At the r²SCAN+SOC level, the (0001) face of Cu3 Sn1 (P6₃/mmc) (slab thickness = 4.2 Å) (remark: doubtful: the k-mesh, or the interpolation on it, may be too coarse) shows a work function of 4.5 eV.
According to rVV10, a slab cut parallel to the (101) plane of As2 Ca1 Co2 (film thickness ~11 Å, plane indexed on the ordered lattice) has a work function of 4.7 eV.
According to DFT (r2SCAN), the (010) face of Co1 Se4 V2 (C2/m) (slab thickness = 6.7 Å) has a work function of 5.0 eV.
According to DFT (r2SCAN), the (110) face of Cu3 Ni2 (I4/mmm) (slab thickness = 7.0 Å) has a work function of 4.8 eV.
At the BLYP level, the (100) face of D022 titanium trialuminide (I4/mmm) (slab thickness = 11.5 Å) shows a work function of 4.0 eV.
According to DFT-LDA, a two-dimensional (2D) nanosheet of Cu1 O2 Sn1 (P4mm) (layer count 3) (remark: doubtful) has a work function of 5.3 eV.
At the PBE+D3(BJ) level, a two-dimensional (2D) nanosheet of Se4 Sn1 Zr1 (P2/m) (layer count 2) shows a work function of 5.8 eV.
At the SCAN level, a slab cut parallel to the (010) plane of TiSi (titanium monosilicide) (≈10-Å-thick layer) shows a work function of 3.7 eV.
According to DFT (PBEsol), the (110) face of B2 IrAl (slab thickness = 8.5 Å) has a work function of 5.2 eV.
According to DFT (PBEsol), the (11-20) face of Co1 Cu1 Pt1 (P3m1) (slab thickness = 6.6 Å) has a work function of 4.8 eV.
According to rVV10, a two-dimensional (2D) nanosheet of Mo1 Re1 S3 Se1 (Pm) (layer count 2) (remark: doubtful) has a work function of 4.4 eV.
According to DFT-LDA, the (001) face of MnP-type nickel germanide (slab thickness = 8.5 Å) has a work function of 4.8 eV.
At the DFT (PBE) level, the (100) face of alpha-diplatinum silicide (slab thickness = 11.8 Å) shows a work function of 5.2 eV. Measurements on Pt2Si (I4/mmm) find a work function of 5.6 eV.
At the DFT (PBE) level, a slab cut parallel to the (111) plane of Ag3 Zn1 (approximately 9 Å thick, with Pt on the outermost Ag sites) shows a work function of 5.2 eV.
At the DFT (PBEsol) level, a two-dimensional (2D) nanosheet of ordered Sn₀.₅Ge₀.₅STe (remark: doubtful) shows a work function of 5.3 eV.
According to DFT (PBEsol), Ga(Ge) (next to 2 Se and 1 Te) in a sheet of ordered GeSe₀.₇₅Te₀.₂₅ (substituted fraction x = 1/16) (remark: doubtful) has a work function of 4.4 eV.
At the DFT (r2SCAN) level, the (100) face of Ge2 Ni1 Pd1 (Pmn2₁) (slab thickness = 5.4 Å) shows a work function of 4.4 eV.
At the DFT-LDA level, a slab cut parallel to the (001) plane of Si (silicon) (≈10-Å-thick layer) shows a work function of 4.5 eV.
At the DFT-LDA level, the (10-10) face of Fe₂Si (diiron silicide) (P-3m1) (slab thickness = 13.6 Å) shows a work function of 4.7 eV.
At the DFT (PBEsol) level, the (010) surface of PtPdSi2 (Pmn21) (16.7 Å film) shows a work function of 4.9 eV.
At the DFT-LDA level, the (100) face of SnSb (tin antimonide) (P4/mmm) (slab thickness = 12.4 Å) shows a work function of 4.5 eV.
At the DFT (PBE) level, the (001) face of cubic palladium diselenide (slab thickness = 6.2 Å) shows a work function of 5.1 eV. Measurements on PdSe2 (puckered pentagonal layered, Pbca) find a work function of 4.88 eV (film, 20 layers, Kelvin probe force microscopy).
At the DFT (PBE) level, the (010) surface of TaNbSb2 (Imm2) (3.7 Å film) shows a work function of 4.8 eV.
According to DFT (PBE), the (10-10) surface of WN (P63mc) (5.0 Å film) has a work function of 4.9 eV. In the lab, WN (phase not stated) shows a work function of 5 eV (capacitor top electrode material).